| compound | symmetry | system | theory | remark | result | experiment |
|---|---|---|---|---|---|---|
| Si1 Sn1 | P63mc | - | DFT (r2SCAN) | - | bulk modulus B_0 64 GPa | - |
| S2 Sn1 Zn1 | - | sheet | DFT-PBEsol | - | electron effective mass m* 0.51 mₑ | - |
| Si1 V1 | Fm-3m | - | DFT (r2SCAN) | - | bulk modulus B_0 145 GPa | - |
| Br3 Cl3 Cs2 Cu2 | Cm | - | DFT-PBE | - | highest spin magnetic moment among all atomic sites 0.477 Bohr magnetons | - |
| Ge5C | P-62m | +1% biaxial strain in the (0001) plane | PET-MAD-S 1.6 (machine-learned potential) | - | average volume per atom 18.9 Å3/atom | - |
| BaZrO3 (barium zirconate) | Pm-3m | on the lattice of BaMoO3 | DFT-PBEsol | - | average nearest-neighbor distance 2.172 Å; Zr-site bond length averaged over the 6 nearest neighbours 2.006 Å | - |
| Al2 Au2 Se3 Te1 | C2 | - | BLYP+U | - | calculated bandgap 0.67 eV | - |
| MnFe2 | P-3m1 | +1.5% biaxial strain in the (0001) plane | MACE-MPA-0 (machine-learned potential) | - | E_strained − E_unstrained 4.879 meV atom⁻¹; mean biaxial stress (tension positive) 4.607 GPa | - |
| Co1 Ru4 | R-3m | +2.4% biaxial strain in the (0001) plane | PET-OMat-S (machine-learned potential) | - | E_strained − E_unstrained 26.20 meV atom⁻¹; mean biaxial stress (tension positive) 12.42 GPa | - |
| Al3As2Sb | I-4m2 | +0.75% uniaxial strain along [001] | r2SCAN+D3(BJ) | doubtful | electron effective mass m* 0.33 mₑ | - |
| As1 Li2 N1 Pb1 | P4/mmm | +1% biaxial strain in the (001) plane | MACE-MPA-0 (machine-learned potential) | - | min. optical phonon freq. at Γ (imag. as negative) -54.54 cm^-1 | - |
| Cr2 N3 V1 | P-6m2 | - | DFT (LDA) | - | D(E) averaged from about 0.2 eV below to about 0.2 eV above E_F 0.619 states/eV per atom | - |
| HfTiO4 | I41/amd | - | DFT-PBEsol | - | min. optical phonon freq. at Γ (imag. as negative) 106.4 cm^-1; average electronic part of the relative permittivity 5.019 | - |
| Mo1 Te4 W1 | - | sheet | HSEsol | - | electron affinity 3.64 eV | - |
| O5 Ti1 W1 | Pmn21 | +4.5% shear strain between [010] and [001] | MACE-MPA-0 (machine-learned potential) | - | E_strained − E_unstrained 4.762 meV atom⁻¹; τ_shear 2.472 GPa | - |
| Ge1 N4 Si1 Zn2 | Pc | +3% biaxial strain in the (010) plane, other dimensions held | DFT-PBEsol | - | average nearest-neighbor distance 1.864 Å; minimum distance from Zn to its nearest neighbors 2.069 Å; longest Zn bond length in the first coordination shell 2.112 Å | - |
| moissanite-6H (silicon carbide) | - | -1.2% biaxial strain in the (11-20) plane | DFT-PBEsol | - | calculated min. direct gap 2.999 eV | unstrained SiC (3C, F-43m): smallest direct gap = 6.0 eV (298 K) |
| B1 Ga1 In1 N3 | P3m1 | - | optB88-vdW | - | calculated min. direct gap 0.766 eV | - |
| Cd1 Hg1 S4 Sn1 | I-4 | - | PET-OMat-S (machine-learned potential) | - | E_f -0.36 eV per atom | - |
| CuInSe2 | P-4m2 | +1% uniaxial strain along [001] | optB88-vdW | - | min. optical phonon freq. at Γ (imag. as negative) 47.55 cm^-1 | - |
| C3 Hf2 N1 Zr2 | R-3m | +2.4% biaxial strain in the (0001) plane | DFT-PBEsol | - | D(E) averaged from about 0.2 eV below to about 0.2 eV above E_F 0.161 states/eV per atom; E_strained − E_unstrained 22.79 meV atom⁻¹; mean biaxial stress (tension positive) 12.19 GPa | - |
| Al1 N3 Sc1 Y1 | Imm2 | +3.6% uniaxial strain along [001] | DFT (LDA) | - | E_strained − E_unstrained 16.00 meV atom⁻¹; uniaxial stress σ (positive in tension) 12.47 GPa | - |
| In2 P1 Sb1 | P4/mmm | - | DFT (r2SCAN) | - | average volume per atom 24.8 Å3/atom | - |
| Cu2 Pd1 Sn1 | P21/m | +1% biaxial strain in the (001) plane | DFT-PBEsol | - | average volume per atom 14.6 Å3/atom | - |
| Ti2NbVS8 | Pmmm | - | DFT-PBE | - | total magnetic moment per atom 0.10 μB/atom | - |
| rock-salt CsBr | Fm-3m | at 1 GPa | DFT-PBEsol | without LO-TO splitting | highest optical phonon frequency at Γ 85 cm^-1 | CsBr (Pm-3m) at ambient pressure: highest zone-centre phonon = 76.39 cm⁻¹ (measured phonon dispersion) |
| Ca1 Mg2 Sb2 | P-3m1 | - | SevenNet-l3i5+D3(BJ) (machine-learned potential) | - | average volume per atom 27.5 Å3/atom | volume = 28.51 Å³/atom (diffraction) |
| CrSe2 (chromium diselenide) | - | sheet, +1% uniaxial strain in its plane, at right angles to a shortest lattice vector | DFT-PBE | - | average nearest-neighbor distance 2.489 Å; thickness d from the bottommost to the topmost atom 2.968 Å; minimum distance from Se to its nearest neighbors 2.489 Å; longest Se bond length in the first coordination shell 2.497 Å; in-plane strain perpendicular to the loading direction -0.325 % | - |
| Hf5ZrN6 | P-6m2 | -1.2% biaxial strain in the (11-20) plane | DFT-PBE | - | average volume per atom 11.5 Å3/atom | - |
| BaSrHf2O6 | P4/mmm | +1% uniaxial strain along [010] | SevenNet-0 (machine-learned potential) | - | E_strained − E_unstrained 1.057 meV atom⁻¹; uniaxial stress σ (positive in tension) 2.336 GPa | - |
| Sb1 Te1 | P63/mmc | started as wurtzite | hybrid DFT (HSE06) | - | calculated bandgap 0.00 eV | - |
| HfSiO4 (hafnium silicate) | Cmmm | - | DFT (LDA) | - | polycrystalline shear modulus in the Voigt-Reuss-Hill approximation 143.1 GPa; Young's modulus (Voigt–Reuss–Hill average) 365.6 GPa; polycrystalline Poisson's ratio ν (Hill average) 0.278; polycrystalline P-wave velocity 7.845 km s⁻¹; polycrystalline transverse sound velocity 4.351 km s⁻¹ | HfSiO4 (I41/amd): Young's modulus = 297 GPa (powder, nanoindentation) |